| Crystal | Space group | System | Functional | Calculated direct band gap [eV] | experimental value |
|---|---|---|---|---|---|
| ordered Mg$_{0.8}$Zn$_{0.2}$O(110) surface | I4/m, no. 87 | 18.9 Å film | PBE | 2.895 | - |
| Bi$_2$SeTe$_2$ | R3m, no. 160 | nanosheet, 3 layers | HSE06@PBE | 0.606 | bulk Bi2SeTe2 (kawazulite, rhombohedral tetradymite-type, R-3m): band gap = 0.28 eV (295 K, infrared transmission) |
| chalcopyrite copper aluminum diselenide(110) surface | - | 7.9 Å film | LDA | 1.582 | bulk CuAlSe2 (I-42d): band gap = 2.67 eV (295 K) |
| Al$_5$GaN$_6$ | P31m, no. 157 | - | HSE06@PBE | 5.135 | - |
| α-aluminum oxide | R-3c, no. 167 | - | PBE | 5.853 | band gap = 8.86 eV (sapphire, perpendicular orientation) |
| β-silicon nitride | - | - | PBE+D3 | 4.455 | Si3N4 (γ, spinel, Fd-3m): band gap = 5.05 eV (direct) |
| Sn2S3Se | Pmc21 | sheet, 1 layer | PBEsol+D3(BJ) | 1.133 | - |
| ordered AlP$_{0.5}$As$_{0.5}$(11-20) surface | P3m1, no. 156 | 7.8 Å film | PBE+D4 | 1.820 | - |
| zirconium silicate | I-4m2, no. 119 | - | r2SCAN | 3.935 | - |
| HfZrS2Se2 | Cm | sheet, 1 layer | PBE+D3(BJ) | 0.638 | - |
| mercury telluride | - | (110) slab, about 7 Å thick, with S for the outermost Te | HSE06@PBE | 0.752 | - |
| Sb2Te3 | Pnma | sheet, 1 layer | PBE0@PBE | 1.848 | - |
| 3R-CuLaO$_2$(11-20) surface | - | 3.8 Å film | PBEsol | 2.477 | - |
| SnO2 | P-3m1 | sheet, 3 layers | PBE+D3(BJ) | 2.265 | bulk SnO2 (P42/mnm): band gap = 3.6 eV (300 K, optical) |
| ordered Si$_{0.5}$Ge$_{0.5}$ | Pnma, no. 62 | - | rev-vdW-DF2 | 0.254 | - |
| ordered Sr$_{0.5}$Ca$_{0.5}$O(11-20) surface | P-6m2, no. 187 | 6.8 Å film | HSE06+D3(BJ) | 1.821 | - |